{"compound": "open-framework Si (Si24)", "space_group": "Cmcm", "method": "LAK", "mean atomic volume [Å3/atom]": 22, "experiment": "Si (Fd-3m): volume = 20.02 Å³/atom (298 K, diffraction)"}
{"compound": "Hf5Se4", "space_group": "I4/m", "method": "SevenNet-l3i5 (machine-learned potential)", "B0 [GPa]": 81}
{"compound": "lanthanum molybdenum oxide (La₆MoO₁₂)", "space_group": "R-3, no. 148", "method": "DFT-PBEsol", "theoretical band-gap energy [eV]": 2.4}
{"compound": "YScSe₂O₆F₂", "space_group": "Pm, no. 6", "system": "-0.8% biaxial strain in the (010) plane", "method": "DFT-PBEsol", "conduction-band effective mass [m_e]": 2.23}
{"compound": "tungsten vanadium carbide (WV₂C)", "space_group": "Cmcm, no. 63", "system": "+3% uniaxial strain along [100], other dimensions held", "method": "BLYP", "electronic DOS in a window of about ±0.2 eV centered on the Fermi energy [states/eV per atom]": 0.513}
{"compound": "Ta-Rh-Ni compound Ta₄RhNi", "space_group": "I422, no. 97", "system": "on the lattice of Ta4RhSn", "method": "DFT-HSE06", "electronic DOS in a window of about ±0.2 eV centered on the Fermi energy [states/eV per atom]": 0.717}
{"compound": "Mn-Ni compound MnNi₂", "space_group": "P2₁/m, no. 11", "system": "+1.5% uniaxial strain along [100]", "method": "DFT-r2SCAN", "remark": "doubtful: the cells may be in different spin or electronic states, so their differences needn't come from the stated change", "net magnetization [Bohr magnetons per atom]": 0.1}
{"compound": "Ba2SnO2Te2", "space_group": "P21/m", "method": "SevenNet-0 (machine-learned potential)", "formation energy [eV/atom]": -1.7}
{"compound": "Al₅PAs₄", "space_group": "R-3m, no. 166", "method": "MS-PBEl", "theoretical band-gap energy [eV]": 0.0}
{"compound": "double perovskite Ba₂CdWO₆", "method": "MACE-MPA-0 (machine-learned potential)", "mean atomic volume [Å3/atom]": 15}
{"compound": "Na2MgCdF6", "space_group": "R3", "method": "DFT-r2SCAN", "formation energy [eV/atom]": -3.1}
{"compound": "actinium ruthenium cobalt oxide (AcRuCoO₆)", "space_group": "P312, no. 149", "method": "DFT-r2SCAN", "mean atomic volume [Å3/atom]": 13}
{"compound": "NS₃F", "space_group": "Pc, no. 7", "method": "SOGGA11", "remark": "doubtful", "conduction-band effective mass [m_e]": 1.85}
{"compound": "Y₆CAs₂S₃", "space_group": "C2/m, no. 12", "method": "DFT-PBEsol", "formation energy [eV/atom]": -1.7}
{"compound": "Pd-Au-In compound PdAu₂In₄", "space_group": "R-3m, no. 166", "method": "DFT-r2SCAN", "lattice constant a [Å]": 4.337, "c [Å]": 28.81, "crystallographic density Dx [g/cm3]": 10.19, "⟨dNN⟩ [Å]": 2.763}
{"compound": "CF₅NS₂", "space_group": "P-1, no. 2", "method": "GAM", "theoretical band-gap energy [eV]": 3.5}